compound; space group; case; functional; remark; incompressibility [GPa]; observed
Ge1 Ni1 Pt1; Amm2, orthorhombic; -; MACE-MPA-0 (machine-learned potential); -; 168; -
ordered HgS0.5Se0.5; P4/mmm, tetragonal; -; SevenNet-0 (machine-learned potential); -; 54; -
HfV2Nb2N5; I4mm; -; SevenNet-l3i5 (machine-learned potential); -; 287; -
TaNbC2; Cm; -; PET-MAD-S 1.6 (machine-learned potential); -; 233; -
ordered MgGe0.5Si0.5O3; R3, rhombohedral; -; PBEsol; -; 187; -
ordered Sn0.2Si0.8C; I-4m2, tetragonal; -; PBE; -; 192; -
Ni4N; R-3m; -; SevenNet-0 (machine-learned potential); -; 277; -
C40 CrSi2; P6222; -; PBE; -; 195; bulk modulus = 172 GPa (single crystal)
wurtzite Si0.5Ge0.5; -; -; PBE; -; 75; -
C2 Ti1 W1; P4/mmm, tetragonal; -; PBE; -; 317; -
YNbO4; Cmmm; -; SevenNet-0 (machine-learned potential); -; 156; -
Bi2 Fe1 O6 Sc1; R3, rhombohedral; -; PET-OMat-S (machine-learned potential); not the ground state; 103; -
HfMoS4; P-6m2; -; rev-vdW-DF2; -; 56; -
C1 Zn2; Fm-3m, cubic; -; PBEsol; -; 151; -
Bi1 K2 O6 Ta1; Fm-3m, cubic; -; PBEsol; -; 152; -
rocksalt scandium nitride; -; -; PBEsol; -; 215; bulk modulus = 221 GPa (powder, synchrotron XRD in a diamond anvil cell to 53.9 GPa)
rubidium iodide (RbI); P6_3/mmc, hexagonal; at 1 GPa, starting from the P63/mmc structure; MACE-MPA-0+D3(BJ) (machine-learned potential); -; 15; RbI (Fm-3m) at ambient pressure: bulk modulus = 10.8 GPa (298 K, compressibility)
ordered Sn0.5Ge0.5; P6_3mc, hexagonal; -; PBEsol; -; 53; -
Ga4Sb2AsP; P-42m; -; PET-MAD-S 1.6 (machine-learned potential); -; 58; -
Hg3 S2 Se1; P3m1, trigonal; -; Stillinger-Weber (force field); -; 62; -
ordered AlTe0.5Se0.5; R3m, rhombohedral; -; LDA; -; 32; -
Al1 O3 Y1; P3m1, trigonal; -; SevenNet-l3i5 (machine-learned potential); doubtful: the cell is unstable against strain in DFT; 84; Al1 O3 Y1 (Pnma): bulk modulus = 200.4 GPa
Ca1 I1 Sb1 Sr1; Pmmm, orthorhombic; -; LDA; -; 36; -
ordered In0.5Ga0.5Se; P6_3mc, hexagonal; -; PBE+D3(BJ); -; 29; -